Benchmark for PrSeF (P4/nmm)

### Lattice constant c
| source | value | notes |
|---|---|---|
| expt. | 7.13 Å | X-ray diffraction |
| expt. | 7.13 Å | PbFCl type |
| DFT-PBEsol | 7.115 Å | calculated |

### Lattice constant a
| source | value | notes |
|---|---|---|
| expt. | 4.05 Å | powder XRD |
| expt. | 4.053 Å | X-ray diffraction |
| DFT-PBEsol | 3.987 Å | calculated |